| Formula | Space group | Case | Method | Remark | Result | measured |
|---|---|---|---|---|---|---|
| Ta2IrPtCu2Al2 | P-4m2 | lattice fixed to that of Zr2IrPtCu2Al2 | r2SCAN+SOC | - | DOS within ~0.2 eV of EF 0.401 states/eV per atom | - |
| Rb2PdCd2Cl8 | C2/m | - | WC | - | volume 26 Å3/atom | - |
| Al8Ge | I4/mmm | - | GGA-PBEsol | - | lowest zone-center optical phonon frequency (negative if imaginary) 87.03 1/cm | - |
| LiLa2RuO6 | P21/c | - | BLYP | not the ground state | maximum local spin moment 1.773 μB | ordered moment = 2.2 μB (powder, for Ru, neutron diffraction) |
| cobalt monoboride | Pnma | sheared by +1.5% between the [001] and [010] axes | MACE-MPA-0 (machine-learned potential) | without LO-TO splitting | ω_max(Γ) 662 1/cm | - |
| BaMg2S3 | Immm | - | BLYP | - | computed energy band gap 2.3 eV | - |
| HgBe2ZnS2Se2 | Cmm2 | - | GGA-PBEsol | - | harmonic mean of the directional hole effective masses 0.318 m0; polycrystalline shear modulus in the Voigt-Reuss-Hill approximation 33.09 GPa; Hill Young's modulus EH 86.39 GPa; highest phonon frequency at q = 0 for the cell used in the calculation 513.8 1/cm; mixing enthalpy with respect to Cmm2 HgZn3S2Se2 and Cmm2 HgBe3S2Se2 1.523 meV atom⁻¹; ν (Hill average) 0.305 | - |
| Ca5Se4Te | I4/m | (001) in-plane biaxial strain of -2% | WC | - | computed minimum vertical band gap 2.233 eV | - |
| NaVOCl4 | C2 | - | BEEF-vdW | - | volume 24 Å3/atom | - |
| AlB2-type manganese diboride | - | sheared by +3.38% between the [0001] and [11-20] axes | OFR2 | - | magnetic moment 0.0 μB/atom | unstrained MnB2 (AlB2 type, P6/mmm): saturation moment per atom = 0.0833 μB (bulk magnetic measurements) |
| MgZnO2 | I41/amd | - | SCAN | - | computed energy band gap 2.5 eV | Mg0.5Zn0.5O (alloy): band gap = 4.5 eV (film, metastable solid solution) |
| MnP-type nickel monosilicide | - | (100) in-plane biaxial strain of +1% | r²SCAN | doubtful | DOS within ~0.2 eV of EF 0.242 states/eV per atom | - |